* Ti2SiGe in Immm: PET-OMAD-S (machine-learned potential) (remark: without LO-TO splitting) highest optical phonon frequency at Γ 356 cm^-1
* Ga2AlP3 in P3m1, +1% biaxial strain in the (0001) plane: DFT (PBE) (remark: without LO-TO splitting) highest optical phonon frequency at Γ 431 cm^-1
* rhombohedral Si2Sr in R-3m, lattice parameters set to CaSi2 values: DFT (PBEsol) (remark: without LO-TO splitting) highest optical phonon frequency at Γ 431 cm^-1
* cubic ClKO4 in F-43m: PBEsol+D3(BJ) (remark: without LO-TO splitting) highest optical phonon frequency at Γ 1046 cm^-1
* rhombohedral CNNb2 in R-3m, +0.8% [0001] uniaxial strain: DFT (PBE) (remark: without LO-TO splitting) highest optical phonon frequency at Γ 670 cm^-1
* tetragonal BrGa2P in P4/mmm: SevenNet-0 (machine-learned potential) (remark: without LO-TO splitting) highest optical phonon frequency at Γ 116 cm^-1
* rhombohedral Ag2HN in R3m: PBE+D3(BJ) (remark: without LO-TO splitting) highest optical phonon frequency at Γ 3103 cm^-1
* tetragonal SSiZr in P4/nmm: PW91 (remark: without LO-TO splitting) highest optical phonon frequency at Γ 337 cm^-1; vs experimental value: highest zone-centre phonon = 347 cm⁻¹ (tetragonal PbFCl-type, single crystal, 300 K, Raman spectroscopy)
* orthorhombic Ge3O8Si in Cmmm, +3% biaxial strain parallel to (001): DFT (PBEsol) (remark: without LO-TO splitting) highest optical phonon frequency at Γ 794 cm^-1
* C, 2D slab: WC (remark: without LO-TO splitting) highest optical phonon frequency at Γ 1589 cm^-1
* PbS, 2D slab: DFT-LDA (remark: without LO-TO splitting) highest optical phonon frequency at Γ 276 cm^-1
* orthorhombic C3Si2Sn3 in Amm2: PET-OMAD-S (machine-learned potential) (remark: without LO-TO splitting) highest optical phonon frequency at Γ 1077 cm^-1
* sphalerite-type CdTe: rSCAN (remark: without LO-TO splitting) highest optical phonon frequency at Γ 137 cm^-1; vs experimental value: highest zone-centre phonon = 141 cm⁻¹ (Raman scattering)
* tetragonal Cu6N2PdRu in P4/mmm: SevenNet-l3i5 (machine-learned potential) (remark: without LO-TO splitting) highest optical phonon frequency at Γ 631 cm^-1
* SnTi2O6 in C222: rigid-ion Morse (force field) (remark: without LO-TO splitting) highest optical phonon frequency at Γ 947 cm^-1
* hexagonal B2Nb, +2% [0001] uniaxial strain: SevenNet-l3i5 (machine-learned potential) (remark: without LO-TO splitting) highest optical phonon frequency at Γ 808 cm^-1